Simulation summary

Formula  Space group  Functional  Result  experiment
trigonal Al2Ga3N6Y  P3m1  PBEsol  calculated density 5.022 g/cc; average nearest-neighbor distance ⟨dNN⟩ 1.948 Å; lattice constant a 3.233 Å; lattice constant c 15.93 Å; ⟨dNN⟩ (Y site, 4-fold coordination) 2.166 Å  -
Ni3GaBi  P-6m2  PBE  calculated density 9.650 g/cc; average nearest-neighbor distance ⟨dNN⟩ 2.439 Å; lattice constant a 4.267 Å; lattice constant c 4.963 Å; ⟨dNN⟩ (Ga site, 8-fold coordination) 2.674 Å  -
Cu2ZnSnSe4  Pmm2  r2SCAN  calculated density 5.609 g/cc; average nearest-neighbor distance ⟨dNN⟩ 2.425 Å  Cu2ZnSnSe4 (tetragonal): density = 5.69 g/cm³ (calculated from X-ray cell)
skutterudite LaP12Ru4  -  LDA  calculated density 5.957 g/cc; average nearest-neighbor distance ⟨dNN⟩ 2.338 Å; lattice constant a 7.990 Å; ⟨dNN⟩ (La site, 20-fold coordination) 3.233 Å  a = 8.06 Å (powder)